Within DFT-LDA, Al1 Ga2 P4 Tl1 (#6) (remark: doubtful: it includes the strain energy of another functional's geometry) is found to have an E_form of -0.26 eV atom⁻¹.
MoHfCN (R3m) was studied in SevenNet-l3i5 (machine-learned potential), where its lowest optical phonon frequency at Γ (imaginary shown as negative) equals 121.8 cm⁻¹.
Within DFT (PBEsol), Co3 La2 (#64) (+0.8% uniaxial strain parallel to [001]) is found to have a length of lattice vector a of 4.696 Å, a b of 10.08 Å, a unit-cell edge length c of 7.645 Å, a ρ of 8.341 g/cm3, a mean nearest-neighbor separation of 2.574 Å and a smallest first-neighbour distance of cobalt of 2.348 Å. In the lab, Co3 La2 (Cmce) shows a = 4.853, b = 10.35, c = 7.801 Å (on the paper's own axes).
O4 Si1 Ti1 (#65) was studied in DFT-LDA, where its hole effective mass (harmonic mean over directions) equals 1.725 mₑ, its modulus of rigidity (Hill average) equals 154.8 GPa, its VRH-averaged elastic modulus E equals 391.2 GPa, its Poisson's ratio (Hill) equals 0.264 and its polycrystalline longitudinal elastic wave velocity vl equals 10.54 km s⁻¹.
Al2 As3 Ga1 (#119) (+2% uniaxial strain parallel to [001]) was studied in GFN1-xTB (tight binding), where its lowest optical phonon frequency at Γ (imaginary shown as negative) equals 58.54 cm⁻¹.
Ge1 Ir2 Pd2 Si3 (#6) was studied in PET-OMat-S (machine-learned potential) (remark: without LO-TO splitting), where its highest optical phonon frequency at Γ equals 395 cm⁻¹.
Mo1 N2 W1 (#26) (-2.4% (010) biaxial strain) was studied in PET-MAD-S 1.6 (machine-learned potential), where its ΔE vs. the undeformed cell equals 20.49 meV atom⁻¹ and its mean in-plane stress σ∥ (positive = tensile) equals -14.06 GPa.
Within PET-OMAD-S (machine-learned potential), Cd2 Se1 Te1 (#166) (-1.2% uniaxial strain parallel to [0001]) is found to have a ΔE vs. the undeformed cell of 0.656 meV atom⁻¹ and a longitudinal stress in uniaxial tension (+) or compression (−) of -0.692 GPa.
Within DFT (PBEsol), rutile HfO2 (remark: without LO-TO splitting) is found to have a highest optical phonon frequency at Γ of 799 cm⁻¹. In the lab, HfO2 (P21/c) shows a highest zone-centre phonon of 773 cm⁻¹ (Raman scattering).
Al2 Ga1 In1 O6 (#8) (ε = -3% along [100], all other strain components zero) was studied in HSE06@PBE, where its theoretical minimum direct energy gap equals 4.016 eV.
Within DFT-LDA, Ni3 Pd1 (#59) (treated as non-magnetic) is found to have a theoretical Eg of 0.00 eV.
Within DFT-LDA, Mo1 S3 Se1 Ta1 (#156) (-2% uniaxial strain parallel to [1-100]) is found to have a V/N of 18.0 Å3/atom.
Within DFT (PBEsol), Ge7 Si9 (#6) (-1.2% (010) biaxial strain) is found to have a d_max from Ge to its first coordination shell of 2.439 Å and an out-of-plane strain normal to (010) of 0.627 %.
Pd1 Pt3 Si4 (#6) was studied in DFT (PBE), where its smallest first-neighbour distance of palladium equals 2.446 Å and its d_max from Pd to its first coordination shell equals 2.931 Å.
Within r2SCAN meta-GGA, FeMnVO6 (P42nm) is found to have a largest on-site spin moment of 4.030 μB.
Within DFT (PBE), O2 Pb1 Sb1 (#194) is found to have a V/N of 19.5 Å3/atom.